First-principles data

compound; symmetry; system; functional; remark; result; experimental value
211 MAX phase Nb2CAl; -; -; SevenNet-0 (machine-learned potential); without LO-TO splitting; highest-frequency Γ mode without LO–TO splitting 615 1/cm; -
Ce2TiO6; P-3m1, #164; -; PBEsol; doubtful; hole effective mass (harmonic mean over directions) 0.994 mₑ; -
indium(II) sulfide; C2/m, #12; -1% biaxial strain in the (001) plane; rev-vdW-DF2; -; hole effective mass (harmonic mean over directions) 0.320 mₑ; -
W2SeTe3; P-6m2; P3m1 order with 0% unlike pairs; vdW-DF-cx; doubtful: it includes the strain energy of another functional's geometry; energy relative to the P3m1 ordering with 7% unlike pairs 2.250 meV/atom; -
SnPb2S3; I4/mmm, #139; +0.75% uniaxial strain along [001]; PBE; -; "a-axis lattice constant 4.213 Å; c 18.01 Å; density 6.538 g/cm^3; mean distance to the closest neighbouring atom 2.959 Å; distance from sulfur to the closest atom in its first coordination shell 2.940 Å; longest S bond length in the first coordination shell 3.083 Å"; -
InAl5As6; P3m1; -; CHGNet 0.3.0 (machine-learned potential); -; volume 24.5 Å³ per atom; -
rock-salt BaS; Fm-3m; -; PBEsol; -; "density 4.434 g/cm^3; mean distance to the closest neighbouring atom 3.166 Å; a-axis lattice constant 6.331 Å; average nearest-neighbor distance at the 6-coordinate Ba site 3.166 Å"; density = 4.25 g/cm³, a = 6.37 Å (face-centered cubic)
InAlP2; P-4m2, #115; +2% biaxial strain in the (001) plane; rVV10; -; computed lowest direct bandgap 1.252 eV; In0.5Al0.5P (zincblende random alloy, F-43m): smallest direct gap = 2.6 eV (film, low-temperature optical absorption)
BC2N; P2221, #17; -0.8% biaxial strain in the (010) plane; PET-MAD-S 1.6 (machine-learned potential); -; volume 5.8 Å³ per atom; -
GaB5N3P3; P3m1, #156; at 4.5 GPa; r²SCAN; -; D(E) averaged from about 0.4 eV below to about 0.4 eV above EF 0.093 states/eV per atom; -
Pb4S2SeTe; Pm; +2.25% biaxial strain in the (100) plane; r²SCAN+rVV10; -; "E_strain 5.624 meV/atom; mean in-plane stress σ∥ (positive = tensile) 1.323 GPa"; -
In2GaP3; I-4m2, #119; -; PBE; -; volume 24.5 Å³ per atom; -
Hf4CrN5; I4/m, #87; -; SevenNet-l3i5 (machine-learned potential); -; formation energy -1.47 eV atom⁻¹; -
Sc2AlN3; Immm; -3% biaxial strain in the (001) plane; PBEsol; without LO-TO splitting; highest-frequency Γ mode without LO–TO splitting 651 1/cm; -
MgZnSe2; P3m1, #156; -; PBEsol; -; volume 24.3 Å³ per atom; -
NbSSe; P-3m1, #164; on the lattice of MoSSe; PBE+D3(BJ); -; "mean distance to the closest neighbouring atom 2.483 Å; average nearest-neighbor distance at the 6-coordinate Nb site 2.507 Å"; -
GeSi2; P-3m1, #164; +1.2% uniaxial strain along [1-100]; PET-MAD-S 1.6 (machine-learned potential); without LO-TO splitting; highest-frequency Γ mode without LO–TO splitting 489 1/cm; -
molybdite (molybdic anhydride); -; +1% uniaxial strain along [100]; rev-vdW-DF2; -; volume 12.9 Å³ per atom; unstrained MoO3 (Pnma): volume = 12.69 Å³/atom (diffraction)
Mn6GaBi; P-6m2, #187; -; SevenNet-0 (machine-learned potential); -; volume 14.0 Å³ per atom; -
AuCu; P-6m2; -; LDA; doubtful: it includes the strain energy of another functional's geometry; formation energy 0.09 eV atom⁻¹; AuCu (AuCu I, P4/mmm): formation enthalpy = -17.9 kJ/mol (298 K)
WMoN2; P-3m1; +3% biaxial strain in the (11-20) plane; PET-OMAD-S (machine-learned potential); -; "E_strain 37.09 meV/atom; mean in-plane stress σ∥ (positive = tensile) 19.94 GPa"; -
SbGaAs2; P3m1; -; rSCAN; doubtful: it includes the strain energy of another functional's geometry; formation energy -0.04 eV atom⁻¹; -
MgLa2TiO6; R-3, #148; on the lattice of MgLa2WO6; r²SCAN; -; computed energy band gap 3.20 eV; -
Cr3GaB4; Pmmm; -; PBE+rVV10L; -; D(E) averaged from about 0.2 eV below to about 0.2 eV above EF 0.568 states/eV per atom; -